Simulation summary

When TaNbCo4 (space group F-43m) is calculated with DFT-PBEsol, the formation energy is -0.23 eV per atom.

When Si2CGe (space group #156) (+1.6% (11-20) biaxial strain) is calculated with DFT-PBE, the lattice constant a is 3.511 Å, the lattice constant c is 11.99 Å, the density is 3.705 g/cm³, the mean distance to the nearest neighbour is 2.078 Å, the shortest distance from C to its first shell of neighbours is 1.916 Å and the longest distance from C to its first shell of neighbours is 2.124 Å.

We ran PBE+D3(BJ) on InGa2B2N5 (space group #119) and found that its calculated smallest direct gap is 1.563 eV.

When Mg4As2O9 (space group #165) (-1.2% (0001) biaxial strain) is calculated with DFT-PBE, the lattice constant a is 5.007 Å, the lattice constant c is 13.79 Å, the density is 4.339 g/cm³, the mean distance to the nearest neighbour is 1.892 Å, the shortest distance from Mg to its first shell of neighbours is 2.015 Å and the longest distance from Mg to its first shell of neighbours is 2.213 Å.

When Sr2HfGeO6 (space group Fm-3m) is calculated with revPBE, the volume is 12.9 Å³ per atom.

We ran DFT (LDA) on LuSnPBr (space group R3m) (+1.5% uniaxial strain along [0001], other dimensions held) and found that its density of states within about 0.2 eV of the Fermi level is 0.627 states/eV per atom and its mean Fermi velocity is 2.319 10⁵ m/s.

We ran DFT-PBEsol on MgCd2ZnS4 (space group P3m1) (-1% uniaxial strain along [1-100]) and found that its calculated smallest direct gap is 1.436 eV.

When ferroelectric LiNbO3 (+1.5% (0001) biaxial strain) is calculated with DFT-PBE, the volume is 11.1 Å³ per atom. In the lab, unstrained LiNbO3 (R3c) shows a volume of 10.62 Å³/atom (300 K, diffraction).

When rhombohedral β-CuCNS is calculated with DFT-PBEsol, the hole mass (harmonic mean over directions) is 0.642 m_e.

When ScAl2As3 (space group #187) is calculated with PET-OMAD-S (machine-learned potential), the volume is 18.8 Å³ per atom.

We ran HSE06@PBE on a freestanding sheet of Hf3S4Se2 (-1.5% equibiaxial in-plane strain) and found that its ionization potential is 6.32 eV.

We ran DFT (LDA) on W3Ge2Si4 (space group Cm) and found that its density of states within about 0.2 eV of the Fermi level is 0.132 states/eV per atom.

We ran vdW-DF on 2H-LiNbS2 (space group P63/mmc) (-3.6% uniaxial strain along [11-20]) and found that its volume is 16.3 Å³ per atom. In the lab, unstrained LiNbS2 (P63/mmc) shows a volume of 15.49 Å³/atom (diffraction).

We ran PET-MAD-S 1.6 (machine-learned potential) on Au3CuBi4 (space group #10) (remark: without LO-TO splitting) and found that its highest zone-center phonon frequency is 152 cm⁻¹.

We ran DFT-PBEsol on NaNbSe2 (space group #194) (-1.2% (0001) biaxial strain) and found that its lowest optical phonon at the zone centre (negative if imaginary) is 39.30 cm⁻¹.

We ran DFT-PBEsol on PdNi7Si8 (space group Cm) and found that its volume is 12.2 Å³ per atom.

We ran WC on AgPO3 (space group #160) and found that its calculated smallest direct gap is 1.363 eV.

We ran DFT-PBEsol on Li4PCl (space group #166) (+2% (0001) biaxial strain) (remark: doubtful) and found that its hole mass (harmonic mean over directions) is 0.470 m_e.

When Zn3SiO5 (space group #129) is calculated with MACE-MPA-0 (machine-learned potential), the elastic constant C44 is 55.38 GPa, the Poisson's ratio (Hill average) is 0.343, the longitudinal speed of sound in a polycrystal is 6.519 km/s, the transverse speed of sound in a polycrystal is 3.190 km/s and the elastic Debye temperature is 479.6 K.

We ran PBE+U on BaLaV2O6 (space group #123) and found that its largest spin moment on one atom is 1.440 μB.

When a sheet of LiBiCl4 is calculated with DFT-PBEsol, the mean electron effective mass is 0.50 electron masses.

We ran PET-OMat-S (machine-learned potential) on ordered Cd0.5Zn0.5WO4 (space group #3) (+1.5% (100) biaxial strain) and found that its volume is 12.6 Å³ per atom.

When MnS (space group #194) ([1-100], [0001] shear strain component = +2.25%) is calculated with DFT-PBEsol, the net magnetic moment is 0.00 μB per atom.

We ran WC on B2 MgY (space group #221) and found that its density of states within about 0.2 eV of the Fermi level is 1.249 states/eV per atom, its mean Fermi velocity is 2.794 10⁵ m/s, its Drude plasma energy (mean over directions) is 3.676 eV and its resistivity times mean free path, ρλ (mean over directions) is 11.62 10⁻¹⁶ Ω m².